{"formula": "Heusler Co2SnTi", "sg": "Fm-3m", "xc": "optB88-vdW", "total magnetic moment per atom [μ_B/atom]": 0.50, "lab value": "saturation moment per atom = 0.49 μB"}
{"formula": "K2NiO6Si2", "sg": "Fdd2", "xc": "r2SCAN", "total magnetic moment per atom [μ_B/atom]": 0.18}
{"formula": "CeCo2GeSi", "sg": "I4mm", "xc": "SCAN", "total magnetic moment per atom [μ_B/atom]": 0.26}
{"formula": "CoNiPt", "sg": "Imm2", "case": "[100] axis strained uniaxially by -0.75%", "xc": "vdW-DF-cx", "total magnetic moment per atom [μ_B/atom]": 0.94}
{"formula": "NbCrN2", "sg": "P4/mmm", "case": "+3% uniaxial strain along [100], other dimensions held", "xc": "PBEsol", "total magnetic moment per atom [μ_B/atom]": 0.61}
{"formula": "Cr3MnNi2B4", "sg": "Cmcm", "xc": "PBE", "total magnetic moment per atom [μ_B/atom]": 0.10}
{"formula": "CoFeNiV", "sg": "Pmmm", "xc": "WC", "remark": "doubtful", "total magnetic moment per atom [μ_B/atom]": 0.45}
{"formula": "ordered MnS0.5Te0.5", "sg": "P3m1", "xc": "SCAN", "total magnetic moment per atom [μ_B/atom]": 0.00}